Q: What does vdW-DF3-opt2 give for Ta2CSi (space group Pmn2_1)?
A: The volume is 14.1 Å³/atom.

Task: estimate the PET-MAD-S 1.6+D3(BJ) (machine-learned potential) result for CsRbF2 (space group P4/mmm).
Answer: volume 21.4 Å³/atom

Q: What does SevenNet-0 (machine-learned potential) give for ordered Ta0.25Nb0.75C (space group Pm-3m)?
A: The volume is 11.4 Å³/atom.

Q: What does DFT-PBEsol give for RbAg2CuS2 (space group I4/mmm)?
A: The volume is 23.3 Å³/atom.

Task: estimate the rVV10 result for Sc3BiSe4Cl4 (space group Cm).
Answer: volume 26.7 Å³/atom

Q: What does hybrid DFT (HSE06) give for SrLiSi (space group P6_3/mmc)?
A: The volume is 24.7 Å³/atom.

Task: estimate the DFT-PBEsol result for Sc2SbSe (space group R-3m).
Answer: volume 22.0 Å³/atom

Task: estimate the hybrid DFT (HSE06) result for Na3Ca3AsSb2 (space group P-62m).
Answer: volume 27.5 Å³/atom

Task: estimate the vdW-DF2 result for CdTl4Sb4Se (space group R3m).
Answer: volume 41.5 Å³/atom

Q: What does DFT-PBEsol give for HfNiCuSi2 (space group I-4m2)?
A: The volume is 13.5 Å³/atom.

Task: estimate the hybrid DFT (HSE06) result for Y4In3GaSe2 (space group Pm).
Answer: volume 24.9 Å³/atom

Task: estimate the optB88-vdW result for RuSn2 (space group I4/mcm) (+1% biaxial strain in the (110) plane).
Answer: volume 21.2 Å³/atom
Experiment gives unstrained RuSn2 (I4/mcm) a volume of 19.37 Å³/atom (diffraction).

Q: What does r2SCAN+rVV10 give for Mg6TiO8 (space group Fm-3m)?
A: The volume is 9.9 Å³/atom.

Task: estimate the DFT (LDA) result for WH (space group P6_3/mmc) (ε_biax = -3% in the (0001) plane).
Answer: volume 8.2 Å³/atom

Task: estimate the DFT-PBEsol result for Ag3Cd2BiO6 (space group C2/m) (ε_biax = -1% in the (010) plane).
Answer: volume 15.4 Å³/atom

Task: estimate the PBEsol+D3 result for MgInAlTe4 (space group I-4) ([100] axis strained uniaxially by +2%).
Answer: volume 31.9 Å³/atom

Task: estimate the rVV10 result for ottemannite Sn2S3 (space group Pnma).
Answer: volume 24.5 Å³/atom
As measured, it has a volume of 23.34 Å³/atom (diffraction).

Q: What does DFT-PBEsol give for BeCd3Te4 (space group Amm2)?
A: The volume is 30.9 Å³/atom.

Task: estimate the DFT (LDA) result for RbLi2ScAs2 (space group P-3m1).
Answer: volume 21.1 Å³/atom

Task: estimate the SG4 result for AcLaTl2Se2S2 (space group P2/m).
Answer: volume 30.4 Å³/atom

Q: What does DFT-PBEsol give for Mg2Au3Zn3 (space group Amm2)?
A: The volume is 16.4 Å³/atom.

Q: What does hybrid DFT (HSE06) give for ordered Mg0.4Cd0.6S0.6Se0.4 (space group R3m)?
A: The volume is 25.7 Å³/atom.

Task: estimate the HISS result for ordered GaAs0.4Sb0.6 (space group R3m).
Answer: volume 25.9 Å³/atom

Task: estimate the DFT-PBEsol result for SrAgSCl (space group P4/nmm) ([001] axis strained uniaxially by +2.4%).
Answer: volume 22.2 Å³/atom